compound; space group; system; functional; mean atomic volume [A^3/atom]; measured
15R-SiC; -; uniaxially strained by +0.8% along [1-100]; MEAM (force field); 10.4; unstrained SiC (P3m1): volume 10.34 Å³/atom (diffraction)
CdGa4Sb4S; R3m, no. 160; uniaxially strained by +1.6% along [11-20]; PBEsol; 28.1; -
Sr2TeCl2; P-3m1, no. 164; -; r2SCAN+D3(BJ); 31.7; -
Zr4N2O5; I4cm, no. 108; (110) plane strained biaxially by +1%; MACE-MPA-0+D3(BJ) (machine-learned potential); 12.3; -
Cs2KVCl6; Fm-3m, no. 225; -; TM; 29.7; -
InSn2TaO6; Fm-3m; -; SevenNet-0 (machine-learned potential); 14.0; -
Ge4SeTe3; Pm, no. 6; -; r2SCAN+rVV10; 26.4; -
BaIrO2; Cmcm, no. 63; (010) plane strained biaxially by +2%; HSE12s; 17.4; -
W3MoSi2; Fmm2, no. 42; uniaxially strained by -2% along [100]; r2SCAN; 14.3; -
Rb2Ge3Te5; C2/m, no. 12; -; HSE06; 36.8; -
Sr2HfPtO6; C2/m, no. 12; external pressure of 20 GPa; PBEsol; 11.7; -
Bi2SeO6; Cmce, no. 64; -; PBEsol; 12.4; -
PdPt3Si4; Pm, no. 6; -; PBEsol; 14.8; -
cubic BaSi2; -; (001) plane strained biaxially by +2.4%; HSE06; 25.9; unstrained BaSi2 (P-3m1): volume 25.20 Å³/atom (diffraction)
LaTaN2O; P3221; -; r2SCAN; 13.3; -
Nb2TaMo; Fm-3m; -; MS1; 17.1; -